[rVV10] Ge2Sc2Te5 (space group P-3m1, #164): cell volume per atom = 29.8 Å³ per atom
[PBE+D3(BJ)] vanadium oxytrifluoride (space group P21/c, #14): cell volume per atom = 13.9 Å³ per atom [experiment: volume 13.02 Å³/atom (183 K, diffraction)]
[PET-OMAD-S (machine-learned potential)] zinc phosphide (space group Pn-3m, #224), at 8 GPa: cell volume per atom = 16.4 Å³ per atom [experiment: Zn3P2 (P42/nmc) at ambient pressure: volume 18.59 Å³/atom (diffraction)]
[DFT-PBE] GeSi5 (space group P3m1), at 2 GPa: cell volume per atom = 20.5 Å³ per atom
[rVV10] ordered GeTe0.5Se0.5 (space group Pmc21, #26), -1.2% biaxial strain in the (001) plane: cell volume per atom = 27.4 Å³ per atom
[Tersoff (force field)] SC16 gallium arsenide (space group Pa-3, #205), at 3 GPa: cell volume per atom = 19.8 Å³ per atom [experiment: GaAs (F-43m) at ambient pressure: volume 22.59 Å³/atom (diffraction)]
[DFT (LDA)] MgSnGe2O4 (space group I4mm), at 0.5 GPa: cell volume per atom = 14.6 Å³ per atom
[optB88-vdW] NaSb (space group P63/mmc), started as NiAs type: cell volume per atom = 29.4 Å³ per atom [experiment: NaSb (P21/c): volume 29.80 Å³/atom (diffraction)]
[DFT-r2SCAN] HfPdSi2 (space group Pmc21): cell volume per atom = 16.4 Å³ per atom
[PBE+D3(BJ)] t-selenium, +1% biaxial strain in the (0001) plane (remark: doubtful: it relaxed to a cell whose proportions differ from the given one's by over 8%): cell volume per atom = 24.8 Å³ per atom [experiment: unstrained Se (P3221): volume 27.10 Å³/atom (diffraction)]
[DFT-PBE] TiSnS4 (space group Imma, #74), -3% biaxial strain in the (001) plane: cell volume per atom = 21.7 Å³ per atom
[BLYP] CaMn2Sb2 (space group P-3m1), -2.4% biaxial strain in the (0001) plane: cell volume per atom = 26.5 Å³ per atom
[DFT-r2SCAN] Ta2NbMoC2 (space group P3m1, #156): cell volume per atom = 13.6 Å³ per atom
[PBEsol+D3(BJ)] C (space group Fd-3m), +1% biaxial strain in the (110) plane: cell volume per atom = 5.7 Å³ per atom [experiment: unstrained C (Fd-3m): volume 5.67 Å³/atom (323 K, diffraction)]
[MACE-MPA-0 (machine-learned potential)] Ir2Si (space group P63/mmc, #194), at 5 GPa: cell volume per atom = 13.6 Å³ per atom
[PET-OMat-S (machine-learned potential)] ordered Si0.375Ge0.625 (space group Cm, #8), +0.5% biaxial strain in the (001) plane: cell volume per atom = 22.6 Å³ per atom